rev-vdW-DF2 predicts that Ge4SSeTe2 (#1) has a CBM effective mass of 0.23 mₑ. SevenNet-0 (machine-learned potential) gives AlBNP (#156) (on the lattice of AlBNAs) a compression modulus of 97 GPa. GGA-PBEsol predicts that B2 PtAl has a compression modulus of 203 GPa. r2SCAN+rVV10 gives hexagonal close-packed yttrium an atomic volume of 33.1 Å³/atom. Experimentally, it has a volume of 33.01 Å³/atom (diffraction). MACE-MPA-0 (machine-learned potential) predicts that Na3SeS2 (#123) (remark: without LO-TO splitting) has a highest optical phonon frequency at Γ of 235 cm^-1. GFN1-xTB (tight binding) predicts that rhombohedral molybdenum disulfide (+0.75% shear strain between [0001] and [11-20]) (remark: doubtful: it relaxed to a cell whose proportions differ from the given one's by over 8%) has a lowest zone-center optical phonon frequency (negative if imaginary) of 239.6 cm^-1. GGA-PBE gives VFeZn12 (Cmmm) a largest local magnetic moment (spin contribution) of 2.010 μ_B. GGA-PBEsol predicts that ZnCdW2O6 (#155) (-4.5% biaxial strain in the (0001) plane) has a density of states within about 0.2 eV of the Fermi energy of 0.477 states/eV per atom, an E_strain of 24.10 meV/atom and a direction-averaged in-plane stress σ_ip (positive for tension) of -5.034 GPa. GGA-PBE gives WReO6 (#123) (+0.75% biaxial strain in the (001) plane) an atomic volume of 13.9 Å³/atom. LDA predicts that TiVP2 (#44) (+2.4% biaxial strain in the (010) plane) (remark: doubtful: the smearing may have much effect on the result) has a net magnetic moment μ of 0.00 μB per atom. GGA-PBE predicts that ZrTi2Si2Ge (#65) (at 10 GPa) has a longest Zr–neighbour distance in the first coordination sphere of 2.958 angstrom and a relative volume change of -7.561 %. GGA-PBEsol predicts that KRbMn2F6 (Fm-3m) has a largest local magnetic moment (spin contribution) of 4.151 μ_B. GGA-PBE gives cesium strontium bromide (#1) (at 1 GPa) (remark: doubtful) a hole effective mass (harmonic mean over directions) of 1.645 mₑ. SCC-DFTB (tight binding) gives silicon-III (+2% biaxial strain in the (001) plane) (remark: without LO-TO splitting) a highest optical phonon frequency at Γ of 457 cm^-1. Measurements on unstrained Si (Fd-3m) find a highest zone-centre phonon of 520 cm⁻¹ (Raman scattering). GGA-PBE gives Fe2IrPd (#123) (+1.6% biaxial strain in the (001) plane) (remark: doubtful: the average over energy may be far from the value at the Fermi level itself, and can even change the other way) a density of states within about 0.4 eV of the Fermi energy of 0.809 states/eV per atom. LDA predicts that an isolated sheet of HfPtSSe3 (remark: doubtful) has an E_vac − E_VBM of 5.61 eV. PBE+D3(BJ) predicts that ordered Hf0.5Zr0.5Se2 (#164) (+1.2% shear strain between [1-100] and [11-20]) has an E_strain of 0.515 meV/atom and a shearing stress of 0.565 GPa. r2SCAN+D3(BJ) predicts that rock salt lithium chloride (+2% biaxial strain in the (001) plane) (remark: doubtful; without LO-TO splitting) has a highest optical phonon frequency at Γ of 212 cm^-1. Experimentally, LiCl (Fm-3m) has a highest zone-centre phonon of 201 cm⁻¹ (film, far-infrared transmission). Stillinger-Weber (force field) predicts that Cd3SeTe2 (#44) (at 4 GPa) has an atomic volume of 29.4 Å³/atom. PET-OMat-S+D3(BJ) (machine-learned potential) predicts that ordered InSe0.5S0.5 (#160) has an E_f of -0.54 eV/atom. PET-OMat-S (machine-learned potential) predicts that HfTaCSi (#160) has an atomic volume of 14.8 Å³/atom. r²SCAN gives ordered CdS0.6Se0.4 (#160) (-1% biaxial strain in the (0001) plane) an E_strain of 1.544 meV/atom and a direction-averaged in-plane stress σ_ip (positive for tension) of -0.934 GPa. PW91 predicts that TaNbAsP (#44) (-2.4% biaxial strain in the (100) plane, other dimensions held) (remark: doubtful: the k-mesh, or the interpolation on it, may be too coarse) has a density of states within about 0.2 eV of the Fermi energy of 0.137 states/eV per atom. GGA-PBEsol gives SrCaAu4As4 (#12) a density of states within about 0.2 eV of the Fermi energy of 0.192 states/eV per atom.